formula  space group  system  theory  result  measured
Cd2La2CuAgP4  Cm  -  DFT (PBEsol)  computed direct gap E_g,dir 0.327 eV  -
NaKSe  F-43m  -  TASK  computed direct gap E_g,dir 4.597 eV  -
Mg2GeO4  I-42m  -  GW (G0W0 from HSE06)  computed direct gap E_g,dir 7.124 eV  Mg2GeO4 (spinel, Fd-3m): optical gap 5.1 eV (film, spectroscopic ellipsometry)
AlN  P42/mnm  -1.5% [110] uniaxial strain  SCAN  computed direct gap E_g,dir 4.590 eV  AlN (F-43m): smallest direct gap 5.93 eV (film, spectroscopic ellipsometry)
ordered Mg0.25Hg0.25Zn0.5Se  P3m1  -  HSE06 hybrid DFT  computed direct gap E_g,dir 1.331 eV  -
YOBr  P4/nmm  at the lattice parameters of LaOBr  AM05  computed direct gap E_g,dir 3.730 eV  -
Na2CuAsS4  I-42m  -  HSEsol  computed direct gap E_g,dir 1.999 eV; directionally averaged hole effective mass (harmonic mean) 1.586 m_e  -
ordered Mo0.75W0.25O3  P1  ε_biax = +3% in the (001) plane, all other strains zero  HSE06 hybrid DFT  computed direct gap E_g,dir 2.921 eV; total energy per atom referenced to zero strain 11.42 meV/atom; average in-plane stress (tensile positive) 4.584 GPa  -
Mg3Ga2O6  R3m  -2.4% biaxial strain in the (0001) plane, other dimensions held  HSE06 hybrid DFT  computed direct gap E_g,dir 4.830 eV  -
BeCd2S2Se  Imm2  -  DFT (PBEsol)  computed direct gap E_g,dir 1.216 eV  -
K2PbI4  C2/m  at the lattice parameters of Rb2PbI4  MN12-SX  computed direct gap E_g,dir 3.276 eV  -
ordered Cd0.4Mg0.6S0.4Te0.6  R3m  ε_biax = +2% in the (0001) plane  r2SCAN meta-GGA  computed direct gap E_g,dir 1.166 eV  -
GeSi7  P-4m2  +4.5% biaxial strain in the (001) plane, other dimensions held  r2SCAN meta-GGA  computed direct gap E_g,dir 0.599 eV  -
LiVF6  C2/m  -2.4% [001] uniaxial strain  DFT (PBEsol)  computed direct gap E_g,dir 3.114 eV  -
Hg3BiClI2  Pm  -  HSE06 hybrid DFT  computed direct gap E_g,dir 0.249 eV  -
CdZn3Se4  P-43m  on the lattice of MgZn3Se4  DD-r2SCANH  computed direct gap E_g,dir 2.425 eV  CdZn3Se4 (alloy, F-43m): band gap 2.46 eV (film, 15 K, photoluminescence)
WSTe  R3m  ε_biax = -0.5% in the (0001) plane  HSE06+D3(BJ)  computed direct gap E_g,dir 2.059 eV  -
CsSrInI6  P312  -  TASK  computed direct gap E_g,dir 2.883 eV  -
TiSiC2  R3m  at 4.5 GPa  HSE06 hybrid DFT  computed direct gap E_g,dir 2.222 eV  -
AsNO  Cc  on the lattice of PNO  HSE06 hybrid DFT  computed direct gap E_g,dir 5.340 eV  -
ordered Mg0.4Cd0.6Te  I-4m2  +2.4% [100] uniaxial strain, lateral dimensions fixed  HSE06 hybrid DFT  computed direct gap E_g,dir 1.990 eV  Mg0.4Cd0.6Te (alloy, F-43m): band gap 2.35 eV (film, 5 K)
InMgF3  Pm-3m  -  GW (G0W0 from r2SCAN)  computed direct gap E_g,dir 5.374 eV  -
In5AlAs6  R3  -  HSE06 hybrid DFT  computed direct gap E_g,dir 0.774 eV  -
BaBO3  P1  pressure: 3 GPa  GW (G0W0 from HSE06)  computed direct gap E_g,dir 6.830 eV  -